First-principles data

- YAlPAs (P3m1): DFT-r2SCAN volume 27 Å³ per atom
- Ca3PbO5 (#215): BEEF-vdW volume 17 Å³ per atom
- ordered Hg0.25Zn0.75S0.25Te0.75 (#156), +2.4% (10-10) biaxial strain: PBEsol+U volume 27 Å³ per atom
- Mg5CdPt4Au2 (I4/mmm): MS0 volume 16 Å³ per atom
- Sn3TeSe8 (#166): DFT (LDA) volume 26 Å³ per atom
- 1T-platinum disulfide, -3% (10-10) biaxial strain: DFT (LDA) volume 16 Å³ per atom [experimental value: unstrained PtS2 (P-3m1): volume = 18.26 Å³/atom (diffraction)]
- SnPt2S2Te3Se (#8): r2SCAN+D3(BJ) volume 25 Å³ per atom
- Ga5AlN6 (#156): DFT-PBEsol volume 11 Å³ per atom